According to DFT-r2SCAN, ScIrZn (Cmcm, No. 63) has a K_0 of 143 GPa.
According to DFT-r2SCAN, SrLaAlTiO6 (011) (Pmmm, No. 47) (remark: may be polar) has a surface energy σ of 2.79 J/m^2.
According to DFT-r2SCAN, Sc6InHf2As3S9 (P-3m1, No. 164) has a crystal density of 4.02 g/cm^3, a signed distance to the hull of all other phases (positive above) of 72 meV per atom and a cohesive energy per atom of 5.30 eV/atom.
At the DFT-r2SCAN level, the (023) surface of Ti2VO5 (Cmcm) shows a vacuum work function of 3.60 eV.
According to DFT-r2SCAN, Pr4NiSb4 (P-43m) has a volume of 30.2 Å3/atom.
At the DFT-r2SCAN level, MoMnCo2 (Fm-3m, No. 225) shows a K_0 of 210 GPa.
At the r2SCAN+rVV10 level, CaMgB4C4 (P4/nbm, No. 125) shows a K_0 of 150 GPa.
At the DFT-HSE06 level, Mg4PoSe3 (P-6m2, No. 187) shows a calculated E_g of 1.00 eV.
According to DFT-HSE06, Tl2Cd13Te16 (P-4m2, No. 115) has a calculated E_g of 1.11 eV.
At the the study of adsorption in HSE06+D4 (starting from r2SCAN's structures) level, the (110) surface of NiCuZnAl (F-43m) shows a ΔE_ads of H (HSE06-D4) of -0.39 eV.
According to r2SCAN+rVV10, Th13O14Te12 (I4/mmm, No. 139) has a magnetization M of 0.00 μ_B/atom.
At the DFT-r2SCAN level, YPd2 (331) (Fd-3m, No. 227) shows a surface energy σ of 1.38 J/m^2.
At the r2SCAN+rVV10 level, Sc3SbTe3 (I4_132, No. 214) shows a crystal density of 5.34 g/cm^3, a signed distance to the hull of all other phases (positive above) of 8 meV per atom, a cohesive energy per atom of 4.62 eV/atom and a density of states at the Fermi energy of 0.06 per eV per atom.
At the DFT-r2SCAN level, Ac2Mo3S12 (C2/c) shows a magnetization M of 0.00 μ_B/atom.
At the DFT-HSE06 level, K2TaNbO6 (Pm) (no spin) shows a calculated direct band gap of 3.75 eV and a crystal density of 5.81 g/cm^3.
At the r2SCAN+rVV10 level, VF5 (R3c) shows a volume of 22.3 Å3/atom. Experiment gives VF5 (Pnma) a volume of 14.16 Å³/atom (diffraction).
According to HSEsol, KAs3O6 (P2_1, No. 4) has an E_f of -1.41 eV/atom.
At the DFT-r2SCAN level, Ti3VC4 (Cmmm) shows a shear modulus of 207 GPa and a Young's modulus E of 498 GPa.
According to DFT-r2SCAN, Ru2ZrAl (Fm-3m) has a crystal density of 8.69 g/cm^3, a cohesive energy per atom of 6.21 eV/atom and a density of states at the Fermi energy of 0.822 per eV per atom.
According to DFT-r2SCAN, YIr3 (Pm-3m, No. 221) has a magnetization M of 0.00 μ_B/atom.
According to r2SCAN+rVV10, NaLiSb2Se4 (Imma, No. 74) has an E_f of -0.71 eV/atom.
At the DFT-r2SCAN level, Al8F25 (102) (P-42m, No. 111) shows a surface energy σ of 0.89 J/m^2.
At the r2SCAN+rVV10 level, Cu2CdSiSe2S2 (Pmn2_1, No. 31) shows a magnetization M of 0.00 μ_B/atom.
At the DFT-r2SCAN level, the (10-10) surface of Hf2GaN (P63/mmc) shows a surface energy σ of 1.67 J/m^2.